| compound | symmetry | system | method | remark | calculated electronic band gap [eV] | measured |
|---|---|---|---|---|---|---|
| nickel disulfide | P21/c | 2D sheet, number of layers: 2 | HISS | - | 2.7 | bulk NiS2 (cubic pyrite, Pa-3): band gap 0.5 eV (optical spectroscopy) |
| Ti3In | - | (001)-cut slab, ~10 Å slab cut parallel to {10-10} of the hexagonal parent structure, with Ga occupying the outermost In sites | HSE06 | - | 0.0 | - |
| Zr2IClBr4 | Amm2 | - | HSE06+D3(BJ) | doubtful: the cells may differ in a second way, such as a distortion that only some of them made, so their differences needn't come from the stated change | 1.0 | - |
| SrAu3Si2 | C2/m | (100) surface, 14.6 Å film | r2SCAN | - | 0.0 | - |
| (11-20)-oriented BaZn2Al surface | R3m | 8.7 Å thin film | sX-LDA | - | 0.0 | - |
| (010)-oriented Ti2HfMoC4 surface | C2/m | 7.7 Å thin film | r2SCAN | - | 0.0 | - |
| Nb2Cu | I4/mcm | - | HSE06 | - | 0.0 | - |
| Ca6Cu14MgZn2Ag | R3m | - | r2SCAN+rVV10 | - | 0.0 | - |
| (001)-oriented BaCuSi surface | P213 | 6.5 Å thin film | r2SCAN+SOC | - | 0.0 | - |
| Pb3Sn2SeTe4 | Imm2 | - | HSE06 | - | 0.6 | - |
| BaMgF4 | - | (010) film, about 7 Å thick, with H for the outermost F | HISS | - | 5.0 | - |
| Cs2SrZn2Se4 | C2/m | - | HSE12s | - | 2.8 | - |
| (110)-oriented Ba3In2As4 surface | C2/m | 12.5 Å thin film | r2SCAN+SOC | - | 1.0 | - |
| MgV2O2F8 | C2/m | 2D sheet, number of layers: 3 | HISS | - | 6.4 | - |
| MgGeF4 | P1 | 2D sheet, number of layers: 2 | HSEsol | - | 5.8 | - |
| Y6AsSb5 | C2/m | - | HISS | - | 0.0 | - |